Computed values

WC gives AlGaNAs (space group Pmm2) (keeping the GaAlNP lattice) a density of electronic states g(E) within roughly 0.2 eV on either side of the Fermi level of 0.143 states/eV per atom.
DFT (r2SCAN) gives NaTaO3 (space group R3c) a c44 of 66.54 GPa, a largest normal-mode wavenumber at the simulation cell's Brillouin-zone center of 953.7 1/cm, a VRH Poisson's ratio of 0.264, a speed of sound (longitudinal, polycrystalline) of 5.961 km s⁻¹, a speed of sound (shear waves, polycrystal) of 3.377 km s⁻¹ and a Debye characteristic temperature from elastic data of 490.6 K.
WC gives CoCu (space group P-6m2) (keeping the RhCo lattice) a density of electronic states g(E) within roughly 0.2 eV on either side of the Fermi level of 1.137 states/eV per atom, a ⟨vF⟩ of 2.901 10⁵ m/s, a spin polarization near the Fermi level of -69.26 % and a maximum spin magnetic moment on a single atom of 1.857 Bohr magnetons.
DFT-LDA gives a sheet of Ga2SeS (remark: doubtful) an ionization potential of 6.13 eV.
DFT (PBEsol) gives rock-salt BaS (keeping the BaSe lattice) a ⟨dNN⟩ of 3.290 Å and an average S-site bond length (6 nearest neighbors) of 3.290 Å.
WC predicts that FeSn2 (space group I4/mcm) (spins ferromagnetic) (remark: doubtful: it includes the strain energy of another functional's geometry) has a ΔEf of -0.06 eV/atom.
PBE+D3(BJ) gives 1T-TiSe2 (remark: doubtful) a ⟨vF⟩ of 4.187 10⁵ m/s.
SevenNet-0 (machine-learned potential) gives FeSrNO2 (space group P4/mmm) an average volume per atom of 12.0 Å³/atom.
DFT (PBEsol) gives AlGaLi2O4 (space group Pc) a ΔEf of -2.45 eV/atom.
DFT (r2SCAN) predicts that Co2Pd (space group P-3m1) (remark: without LO-TO splitting) has a maximum zone-center phonon frequency (no LO-TO splitting) of 287 1/cm.
PBEsol+U predicts that CuAgNaF4 (space group Pc) (shear strain of +2.25% between the [010] and [001] directions) (remark: doubtful) has a conduction-band effective mass of 2.88 m0.
PET-OMat-S+D3(BJ) (machine-learned potential) predicts that Al4GaAs5 (space group R3m) (remark: without LO-TO splitting) has a maximum zone-center phonon frequency (no LO-TO splitting) of 388 1/cm.
PET-OMat-S (machine-learned potential) predicts that Fe2CoNiB4 (space group Pm) (+1% biaxial strain in the (001) plane) has an average volume per atom of 8.0 Å³/atom.
PBE+U gives SbCrNbO6 (space group P321) an average volume per atom of 12.4 Å³/atom.
DFT (r2SCAN) predicts that ScTlZnO4 (space group R3m) has a mh* (harmonic average over directions) of 1.370 m0.
DFT-LDA predicts that orthorhombic SiSe2 ((100) biaxial strain, ε = +1.5%) (remark: doubtful: it relaxed to a cell whose proportions differ from the given one's by over 8%; without LO-TO splitting) has a maximum zone-center phonon frequency (no LO-TO splitting) of 500 1/cm. When unstrained SiSe2 (bulk chain structure of edge-sharing tetrahedra, Ibam) is measured, the highest zone-centre phonon is 515 cm⁻¹ (Raman).
PBE+U predicts that Ta2Zn2Mn2O9 (space group P-3c1) has a ΔEf of -2.58 eV/atom.
DFT (PBEsol) predicts that InBNSb (space group P3m1) (remark: without LO-TO splitting) has a maximum zone-center phonon frequency (no LO-TO splitting) of 852 1/cm.
DFT (PBEsol) gives Al5In (space group C2/m) a D_calc of 3.873 g cm⁻³, a ⟨dNN⟩ of 2.834 Å, a unit-cell parameter b of 2.968 Å, a c of 6.069 Å, a ∠(a, c) of the conventional cell of 104.4 ° and an average In-site bond length (12 nearest neighbors) of 3.003 Å.
DFT (PBEsol) predicts that ZnCdS2 (space group P3m1) ((11-20) biaxial strain, ε = +1.5%) has an average volume per atom of 22.3 Å³/atom.
MACE-MPA-0+D3(BJ) (machine-learned potential) predicts that BiSb3Se6 (space group Cm) (remark: without LO-TO splitting) has a maximum zone-center phonon frequency (no LO-TO splitting) of 204 1/cm.
PBE+D3(BJ) predicts that ZrHfCl8 (space group P2) ((001) biaxial strain, ε = +1.5%) has a longest Cl–neighbour distance in the first coordination sphere of 2.682 Å and a strain perpendicular to the (001) plane of -0.553 %.
DFT (PBEsol) predicts that simple cubic As has a density of electronic states g(E) within roughly 0.2 eV on either side of the Fermi level of 0.421 states/eV per atom and a ⟨vF⟩ of 16.04 10⁵ m/s.
rev-vdW-DF2 gives Pb3P2As4Cl4 (space group P3m1) (P = 4 GPa) (remark: doubtful) a density of electronic states g(E) within roughly 0.4 eV on either side of the Fermi level of 0.193 states/eV per atom.
DFT (PBEsol) predicts that TaLi2SbO6 (space group R3) ((11-20) biaxial strain, ε = +2.4%) has an E_strain of 11.35 meV per atom and a half-trace of the in-plane stress tensor (compression negative) of 7.343 GPa.
DFT (PBEsol) gives AlGa2P2Sb (space group Imm2) ((001) biaxial strain, ε = -0.75%) a conduction-band effective mass of 0.16 m0.
DFT (PBE) gives InHF2 (space group P4/mmm) a D_calc of 3.779 g cm⁻³, a ⟨dNN⟩ of 1.995 Å, a cell length a of 4.267 Å, a c of 3.712 Å and an average In-site bond length (6 nearest neighbors) of 2.041 Å.
PET-OMat-S+D3(BJ) (machine-learned potential) predicts that In2Sc3N5 (space group R-3m) ([0001] axis strained uniaxially by -3.6%) has an E_strain of 14.79 meV per atom and an axial stress under uniaxial loading (tensile positive) of -11.27 GPa.
PBE+D3(BJ) predicts that FeNbTe3 (space group P21/m) (spins alternating (010) planes) has a density of electronic states g(E) within roughly 0.2 eV on either side of the Fermi level of 0.564 states/eV per atom, a maximum spin magnetic moment on a single atom of 1.948 Bohr magnetons and a ΔE relative to the FM-initialized calculation of 71.69 meV per Fe atom.
rSCAN predicts that PdBi (space group P63/mmc) has a density of electronic states g(E) within roughly 0.2 eV on either side of the Fermi level of 0.434 states/eV per atom.
mBJ gives θ-Al2O3 ([001] axis strained uniaxially by -2%) a calculated direct band gap of 6.801 eV. Experimentally, unstrained Al2O3 (α, R-3c) has a band gap of 8.8 eV (300 K).
PET-MAD-S 1.6 (machine-learned potential) gives C15 Zn2Mg (remark: without LO-TO splitting) a maximum zone-center phonon frequency (no LO-TO splitting) of 278 1/cm.